Al1 Ga1 N2 (P3m1, No. 156), P3m1-ordered, unlike-pair fraction 17% by DFT (PBE) (remark: doubtful: it includes the strain energy of another functional's geometry) -> energy relative to the P3m1 ordering with 33% unlike pairs -0.947 meV per atom
wurtzite AlN, (10-10)-plane biaxial strain: -2.4% by MEAM (force field) -> elastic strain energy 10.24 meV per atom, average in-plane stress (tensile positive) -6.389 GPa
Al1 Ga1 Ni8 Y2 (Cmmm, No. 65), (010)-plane biaxial strain: -0.5% by DFT (PBEsol) -> a-axis length 4.906 angstrom, lattice constant b 8.386 angstrom, unit cell dimension c 7.891 angstrom, volumetric mass density 7.610 g/cm3, average distance from each atom to its closest neighbor 2.478 angstrom, smallest first-neighbour distance of aluminum 2.429 angstrom
La4Ti3O12 (R-3), -2.25% biaxial strain in the (0001) plane by CHGNet 0.3.0+D3(BJ) (machine-learned potential) -> elastic strain energy 10.95 meV per atom, average in-plane stress (tensile positive) -6.507 GPa
TiReTe4 (P-6m2) by DFT-LDA -> DOS within ~0.2 eV of E_F 0.715 states/eV per atom
zinc-blende GaN (F-43m) by DFT (PBEsol) (remark: without LO-TO splitting) -> maximum zone-center phonon frequency (no LO-TO splitting) 534 1/cm; vs experiment: highest zone-centre phonon = 552 cm⁻¹
Cd1 O2 Sn1 (P4mm, No. 99) by DFT-LDA -> mean atomic volume 16.2 A^3/atom
Hf2 Mo1 N4 Zr1 (P4mm, No. 99) by DFT (PBE) -> mean atomic volume 11.5 A^3/atom
Al2AsP (P-4m2), -1.5% uniaxial strain along [001] by DFT (PBE) -> elastic strain energy 1.293 meV per atom, uniaxial stress (+ tensile, − compressive) -1.185 GPa
Nb3 S6 Se2 Sn1 (Pm, No. 6) by optB88-vdW -> mean atomic volume 21.8 A^3/atom
Al2 Ba1 O6 Sn1 (P4/mmm, No. 123) by PW91 -> DOS within ~0.2 eV of E_F 0.303 states/eV per atom
Co1 Ni2 Ru1 Si8 (Cm, No. 8), +3% uniaxial deformation along [100] by DFT (PBEsol) -> DOS within ~0.4 eV of E_F 0.280 states/eV per atom, elastic strain energy 7.203 meV per atom, uniaxial stress (+ tensile, − compressive) 5.655 GPa
As1 Ga3 P2 (P3m1, No. 156) by DFT (PBE) -> second-order elastic constant C13 30.85 GPa, second-order elastic constant C33 151.1 GPa, second-order elastic constant C44 42.24 GPa, VRH Poisson's ratio 0.225, calculated Vickers hardness (empirical relation) 7.172 GPa, longitudinal acoustic velocity (polycrystalline average) 5.516 km/s
C2 Si1 Sn1 (R3m, No. 160) by r2SCAN meta-GGA (remark: doubtful: it includes the strain energy of another functional's geometry) -> formation enthalpy 0.34 eV atom⁻¹
Li2TiO3 (C2/c), on the lattice of Li2ZrO3 by DFT (PBE) -> theoretical direct gap E_g,dir 2.297 eV
As4 Sn3 (P-43m, No. 215) by DFT-LDA -> theoretical band gap 0.42 eV